Computed values

We ran HSE06 on orthorhombic AgSbSe3 in No. 62 (remark: without spin-orbit coupling) and found that its theoretical Eg is 0.00 eV.
When Sr2RhZn in Pnma is calculated with r²SCAN, the volume per atom is 28.3 Å³/atom.
When monoclinic Mo2O9TeTl2 in No. 15 is calculated with HSE06, the theoretical Eg is 3.31 eV.
We ran band alignment in G0W0 (on r²SCAN's bands) on the monoclinic MgO6Sr2Te (110) surface in No. 12 (remark: about 2.3 eV more on a face of like energy) and found that its E_vac − E_VBM at the G0W0 level is 6.16 eV and its depth of the G0W0 conduction band minimum below the vacuum level at the most stable surface is 0.42 eV.
When tetragonal magnesium beryllium tin arsenide (MgBeSn2As4) in No. 82 is calculated with HSE06, the theoretical Eg (direct) is 1.23 eV and the theoretical Eg^SOC is 1.11 eV.
We ran r²SCAN+rVV10 on Hg3BeTe4 in I-42m and found that its magnetic moment per atom is 0.00 μB/atom.
We ran HSE06 on iridarsenite (IrAs2) in P21/c and found that its theoretical Eg is 1.31 eV. Measurements on it find an optical gap of 1.0 eV (300 K, direct, approximate).
When cubic intermetallic RhPt7 in No. 225 is calculated with r²SCAN, the shear modulus of elasticity is 78 GPa and the modulus of elasticity in tension is 211 GPa.
We ran r²SCAN, against HSE06's band edges on aluminum-site zinc (Zn(Al)) in monoclinic aluminum titanium oxide (Al4TiO8) in No. 12 and found that its acceptor ionization energy ΔEA from the valence band edge is 1.34 eV and its depth of the deepest CTL from the closest band edge is 1.34 eV.
We ran r²SCAN on orthorhombic intermetallic Ti2CoNi5 in No. 63 and found that its volumetric mass density is 8.16 g/cm3, its energy relative to competing phases is 26 meV/atom, its cohesive energy per atom is 5.07 eV per atom and its DOS(EF) is 0.45 per eV per atom.
We ran r²SCAN on the (100) surface plane of orthorhombic barium germanide (BaGe6) in No. 63 and found that its workfunction is 3.74 eV.
We ran r²SCAN on a neutral vacancy on the oxygen sublattice (v(O)) in α-BiO5PbV and found that its change in total cell magnetization due to one vacancy is 0.00 Bohr magnetons.
We ran r²SCAN+rVV10 on tetragonal tantalum selenide (Ta2Se) in No. 129 and found that its volume per atom is 18.9 Å³/atom. Measurements on Ta2Se (P4/nmm) find a volume of 18.67 Å³/atom (diffraction).
When the (11-1) surface plane of triclinic strontium magnesium zinc sulfide (SrMg8Zn15S24) in No. 1 is calculated with r²SCAN, the surface energy per unit area is 0.49 J/m2.
We ran r²SCAN+rVV10 on monoclinic lead manganese oxide (Pb2Mn3O8) in No. 12 and found that its magnetic moment per atom is 0.00 μB/atom.
When antimony-site tin (Sn(Sb)) in cubic indium aluminum antimonide (In7AlSb8) in No. 216 is calculated with a hydrogen-like model (on r²SCAN+rVV10's band mass) (remark: a hydrogen-like estimate), the acceptor ionization energy ΔEA from the valence band edge is 0.03 eV and the depth of the deepest CTL from the closest band edge is 0.03 eV.
When NaSn2Se3 in C2/m is calculated with r²SCAN+rVV10, the shear modulus of elasticity is 22 GPa and the modulus of elasticity in tension is 57 GPa.
We ran HSE06 on orthorhombic yttrium indium sulfide (YInS3) in No. 62 and found that its theoretical Eg (direct) is 2.01 eV and its theoretical Eg^SOC is 1.95 eV.
When Li2CuP in P63/mmc is calculated with r²SCAN+rVV10, the magnetic moment per atom is 0.00 μB/atom.
We ran r²SCAN on the (100) surface plane of cubic zirconium zinc oxide (Zr3Zn2O) in No. 213 and found that its surface energy per unit area is 1.75 J/m2.
When Ge2TeS in P21/m is calculated with r²SCAN+rVV10, the volumetric mass density is 5.26 g/cm3, the energy relative to competing phases is 88 meV/atom and the cohesive energy per atom is 3.52 eV per atom.
When triclinic Co3Mg4O32P8SnSr4 in No. 1 is calculated with r²SCAN+U (remark: the magnetic order is undecided), the largest atomic magnetic moment is 2.61 Bohr magnetons, the magnetization is 0.06 T and the E(lowest non-FM order) − E(FM) is -1 meV per magnetic atom.
When Al7W12TcO48 in P1 is calculated with HSE06, the theoretical Eg is 1.86 eV.
We ran HSE06 on cubic barium tungsten oxide (Ba3WO6) in No. 225 and found that its heat of formation is -2.63 eV per atom.